Calculated properties

When orthorhombic Pb₂SbNbO₆ (Amm2) is calculated with PBEsol (remark: without LO-TO splitting), the highest optical phonon frequency at Γ is 727 cm^-1.
When a two-dimensional crystal of In₂SeS (uniaxial ΔL/L_0 = +4% along the in-plane direction orthogonal to a shortest lattice vector) is calculated with LDA, the average electron effective mass is 0.19 m₀.
When hexagonal WSe₃ (P6/mmm) is calculated with PBE, the B_0 is 57 GPa.
We ran PBEsol on monoclinic ZnSnS₂ (Pm) (remark: without LO-TO splitting) and found that its highest optical phonon frequency at Γ is 294 cm^-1.
We ran PET-MAD-S 1.6 (machine-learned potential) on In3GaTe2Se2 (C2) (remark: without LO-TO splitting) and found that its highest optical phonon frequency at Γ is 237 cm^-1.
We ran PBEsol on cubic GaSb (Pm3̄m) and found that its density of states within about 0.2 eV of the Fermi energy is 0.528 states/eV per atom.
We ran PET-OMat-S (machine-learned potential) on Cd3Hg3S5Se (Cm) and found that its lowest Γ-point phonon frequency excluding acoustic modes (imaginary reported as negative) is 23.65 cm^-1.
We ran PBEsol on WMoO6 (P4/mmm) and found that its a is 3.794 angstrom, its unit-cell edge length c is 7.588 angstrom, its calculated density is 5.713 g/cm^3 and its nearest-neighbor distance averaged over all atoms is 1.896 angstrom.
We ran MACE-MPA-0 (machine-learned potential) on Fe2RuNi2 (R-3m) and found that its E_form is 0.11 eV per atom.
We ran PBE on tetragonal Be₃MgO₄ (I4̄2m) and found that its calculated density is 2.944 g/cm^3, its nearest-neighbor distance averaged over all atoms is 1.708 angstrom, its a is 4.066 angstrom, its unit-cell edge length c is 7.869 angstrom and its mean Mg-site bond distance (CN = 4) is 1.923 angstrom.
We ran PET-MAD-S 1.6 (machine-learned potential) on orthorhombic In₅P₄Sb (Imm2) and found that its lowest Γ-point phonon frequency excluding acoustic modes (imaginary reported as negative) is 44.50 cm^-1.
We ran PBE on Cs2CuF4 (I4/mmm) and found that its calculated density is 4.813 g/cm^3, its nearest-neighbor distance averaged over all atoms is 2.328 angstrom, its a is 4.387 angstrom, its unit-cell edge length c is 14.53 angstrom and its mean Cu-site bond distance (CN = 6) is 2.113 angstrom. In the lab, it shows a = 4.408, c = 14.03 Å (K2NiF4 type).
We ran PBE on Ni (Im-3m) and found that its density of states within about 0.2 eV of the Fermi energy is 1.661 states/eV per atom, its ⟨v_F⟩ is 2.668 10⁵ m/s, its degree of spin polarisation around E_F is -64.67 %, its maximum site-projected spin moment is 0.541 μB and its energy relative to the face-centred cubic (fcc) structure is 94.79 meV per atom. In experiments on Ni (fcc, Fm-3m), the ordered moment is 0.6 μB (for Ni, 0 K, neutron diffraction).
We ran PBE on rhombohedral Hf₅SiN₈ (R3̄m) and found that its E_form is -1.36 eV per atom.
When trigonal Fe₅CoSe₆ (P3̄m1) is calculated with PET-OMat-S (machine-learned potential), the E_form is -0.08 eV per atom.
We ran PBEsol on NaBi (P4/mmm) and found that its a is 3.399 angstrom, its unit-cell edge length c is 4.812 angstrom, its calculated density is 6.928 g/cm^3 and its nearest-neighbor distance averaged over all atoms is 3.399 angstrom. Experiment gives NaBi (P4/mmm) a = 3.46, c = 4.8 Å (powder) and a density of 6.65 g/cm³ (X-ray).
We ran LDA on a two-dimensional crystal of Al₂SeS (in the unit cell of Ga₂SeS) and found that its calculated E_g (direct) is 2.615 eV.
We ran PBEsol on monoclinic LiNbO₂S (Cc) ((001) plane strained biaxially by +2.25%) and found that its volume is 13.5 Å³ per atom.
We ran PBE on ZrTaTi2Si4 (Fmmm) and found that its calculated bandgap energy is 0.00 eV.
When cubic Li₂Eu (Fd3̄m) is calculated with PBEsol, the calculated bandgap energy is 0.00 eV.
When trigonal Pb₂SeCTe₅ (P3m1) (in the unit cell of Sn₂SeCTe₅) is calculated with rev-vdW-DF2, the nearest-neighbor distance averaged over all atoms is 2.880 angstrom.
We ran PBEsol on hexagonal Rb₄CuSbBr₃ (P6̄m2) (remark: doubtful: it includes the strain energy of another functional's geometry) and found that its E_form is -1.06 eV per atom.
When trigonal ScGaN₂ (P3m1) is calculated with PBEsol, the volume is 12.8 Å³ per atom.
We ran PBEsol on tetragonal BaMnPAs (I4/mmm) ((110) plane strained biaxially by +1.6%) and found that its volume is 22.7 Å³ per atom.
When tetragonal ScYN₂ (P4/mmm) is calculated with r2SCAN (remark: doubtful), the lowest Γ-point phonon frequency excluding acoustic modes (imaginary reported as negative) is -121.1 cm^-1.
We ran PBE on Pb4SSe2Te (R3m) (+0.5% biaxial strain in the (0001) plane) and found that its lattice strain Δd/d_0 of the (0001) planes is -0.511 %.
We ran LAK on hexagonal Ta₃AlC₂ (P6₃/mmc) (uniaxial strain ∥ [0001]: -1.5%) and found that its density of states within about 0.4 eV of the Fermi energy is 0.169 states/eV per atom.
We ran HSE06 on monoclinic Bi₃SbTe₆ (Pm) and found that its calculated E_g (direct) is 0.704 eV.
We ran LDA on LiPdGaF6 (P-31c) and found that its density of states within about 0.4 eV of the Fermi energy is 0.557 states/eV per atom.
When monoclinic In₃TeSeS (Cm) (external pressure of 3 GPa) is calculated with r2SCAN+D3(BJ), the longest center-to-vertex distance in the In coordination polyhedron is 2.793 angstrom and the (V − V_0)/V_0 is -9.637 %.
When cubic YFeO₃ (Pm3̄m) is calculated with PBEsol, the density of states within about 0.2 eV of the Fermi energy is 0.486 states/eV per atom, the degree of spin polarisation around E_F is -67.59 % and the maximum site-projected spin moment is 2.062 μB.
We ran PBE+D3(BJ) on periclase (MgO) and found that its calculated E_g (direct) is 4.380 eV. Measurements on MgO (Fm-3m) find a band gap of 7.8 eV (direct).